First-principles data

ordered AgCl0.6Br0.4 (Immm) by GFN1-xTB (tight binding) → aggregate shear-wave velocity VS 1.200 km/s, θD from the mean sound velocity 142.7 K
Mg3HgZn4S8 (R3m) by DFT (r2SCAN) → density 3.834 g/cm^3, average distance from each atom to its closest neighbor 2.367 Å, unit-cell parameter a 7.831 Å, c 19.36 Å, avg. distance from Hg to its 4 NNs 2.526 Å, avg. distance from Mg to its 4 NNs 2.422 Å
MoSeTe (P-3m1) by PET-OMat-S+D3(BJ) (machine-learned potential) → E_f -0.5 eV/atom
ordered In0.5Ga0.5Se (Pm), sheet, layer count 2 by HSE06@PBE → theoretical band-gap energy 1.8 eV
MgCuSb (I-4m2), neutral copper vacancy, referenced to the elemental phases, 24 atoms per supercell, biaxial ε∥ = -1.5% in (001) by MACE-MPA-0 (machine-learned potential) → E_form 0.0 eV
BeSiP2 (R3m) by DFT-PBEsol → unit-cell parameter a 3.611 Å, c 17.57 Å
MgO (Fm-3m) by DFT-PBEsol → modulus of rigidity (Hill average) 127.6 GPa, E_VRH 303.0 GPa, elastic stiffness constant C11 300.5 GPa, elastic stiffness constant C12 91.70 GPa, elastic stiffness constant C44 146.0 GPa, isotropic Poisson ratio (VRH) 0.187 [lab value: shear modulus 129.4 GPa (periclase), Young's modulus 332 GPa (Kodak Irtran 5), C11 299 GPa (rock salt, single crystal, 300 K, rectangular parallelepiped resonance), C12 95.36 GPa, C44 148 GPa (periclase, single crystal, 298 K), Poisson's ratio 0.18 (cubic)]
CaV2As2 (P-3m1), (11-20)-oriented surface, t_film = 5.9 Å by DFT-PBEsol → WF 3.7 eV
wurtzite aluminium nitride (P63mc), (10-10)-oriented surface, t_film = 5.4 Å by PBEsol+D3(BJ) → ionization energy 5.8 eV [lab value: AlN (P63mc): ionisation energy 9.5 eV (air-exposed epitaxial film, unchanged after sputter and anneal, synchrotron ARUPS)]
CoFe7N2 (P4/mmm) by DFT (r2SCAN) → DOS within ~0.4 eV of EF 0.735 states/eV per atom, spin polarization around the Fermi energy -77.11 %, highest spin magnetic moment among all atomic sites 3.088 μ_B
NbSb2 (C2/m), (010) surface, 5.4 Å film by DFT (r2SCAN) (remark: doubtful: it includes the strain energy of another functional's geometry) → surface energy σ 1.3 J m⁻²
HfZr2N3 (P-3m1), neutral N vacancy (site 2 of 4), 36-atom cell by DFT-PBE → average nearest-neighbor outward relaxation at the defect site 0.040 Å, maximum host-atom displacement 0.075 Å
PdPtGe (P1) by DFT-PBE → unit-cell parameter a 3.536 Å, b-axis length 6.742 Å, c 6.781 Å
zirconium(IV) oxide (P42/nmc), (100)-oriented surface, t_film = 8.9 Å by DFT-PBEsol → theoretical minimum direct energy gap 3.096 eV [lab value: ZrO2 (tetragonal, P42/nmc): smallest direct gap 5.87 eV (film, nanostructure, 5 nm layers in Al2O3 nanolaminate, Al2O3 absorption subtracted, optical transmission and reflection)]
ordered Ta0.75Nb0.25 (Fm-3m) by DFT-PBE → longitudinal wave speed cL in a polycrystal 4.365 km/s, aggregate shear-wave velocity VS 2.086 km/s, θD from the mean sound velocity 265.4 K [lab value: Ta0.75Nb0.25 (alloy, Im-3m): Debye temperature 260 K]
HfSnSi2O8 (I-4m2) by DFT-PBEsol → density 6.213 g/cm^3, average distance from each atom to its closest neighbor 1.713 Å, unit-cell parameter a 6.541 Å, c 6.014 Å, avg. distance from Hf to its 8 NNs 2.167 Å, avg. distance from Sn to its 8 NNs 2.190 Å